Simulation summary

When GeS in P3m1, trigonal ((0001) plane strained biaxially by +1%) is calculated with hybrid DFT (HSE06), the computed E_g^dir is 2.215 eV. Experimentally, unstrained GeS (Pnma) has a smallest direct gap of 1.7 eV (single crystal, 20 K, photoreflectance).
We ran RS-DDH+SOC on orthorhombic LaTaO4 ((010) plane strained biaxially by -1.2%) and found that its computed E_g^dir is 5.513 eV.
When wurtzite InAs in P63mc, hexagonal is calculated with hybrid DFT (HSE06), the computed E_g^dir is 0.441 eV. When InAs (wurtzite, P63mc) is measured, the band gap is 0.48 eV (nanostructure, 10 K, polarized photocurrent spectroscopy).
When Al4CN2O in I-42m, tetragonal (6 GPa) is calculated with DD-r2SCANH, the computed E_g^dir is 4.340 eV.
We ran hybrid DFT (HSE06) on Ga2BAs3 in P3m1, trigonal and found that its computed E_g^dir is 0.845 eV.
When HfSSe in P3m1 (-1.5% biaxial strain in the (0001) plane) is calculated with HSE12s, the computed E_g^dir is 2.395 eV.
When Ca3AsIBr2 in P4/mmm, tetragonal is calculated with hybrid DFT (HSE06), the computed E_g^dir is 2.245 eV.
We ran hybrid DFT (HSE06) on CsNaLiP in R3m and found that its computed E_g^dir is 0.754 eV.